We ran PET-OMAD-S (machine-learned potential) on cadmium mercury zinc selenide (Cd3HgZn2Se6) (Cm, No. 8) and found that its mean atomic volume is 26 Å3/atom. Experiment gives MgSiN2 (wurtzite-derived orthorhombic, Pna21) a highest zone-centre phonon of 1026 cm⁻¹ (powder, Raman). We ran DFT (LDA) on magnesium silicon nitride (MgSiN2) (R3m, No. 160) (remark: without LO-TO splitting) and found that its ω_max(Γ) is 1061 cm⁻¹. We ran DFT-PBEsol on willemite-II silicon nitride and found that its structural energy difference relative to the P63/m form is 83.98 meV/atom. We ran DFT-PBE on potassium chromite (KCrO2) (C2/m, No. 12) (+2% biaxial strain in the (100) plane) and found that its calculated energy band gap is 1.8 eV. When Cd2Zn3S3Se2 (R3m) (+1.5% uniaxial strain along [0001]) is calculated with Stillinger-Weber (force field), the mean atomic volume is 23 Å3/atom. We ran DFT-PBEsol on CoRuAl2 (P4/mmm) (+3% uniaxial strain along [001]) and found that its mean density of states in a window of roughly ±0.2 eV centred on EF is 0.535 states/eV per atom, its mean carrier speed at the Fermi energy is 4.068 10⁵ m/s, its strain energy is 8.216 meV/atom and its uniaxial stress σ (positive in tension) is 6.794 GPa. We ran DFT-PBEsol on yttrium indium nitride (Y4InN5) (R-3m, No. 166) (on the lattice of Sc4InN5) and found that its calculated energy band gap is 0.3 eV. Experiment gives GaInP2 (R3m) a band gap of 1.85 eV (CuPt-ordered, 298 K, ordered alloy, smallest gap observed). We ran DFT-HSE06 on CuPt-ordered GaInP2 (R3m, No. 160) and found that its calculated minimum direct energy gap is 1.363 eV.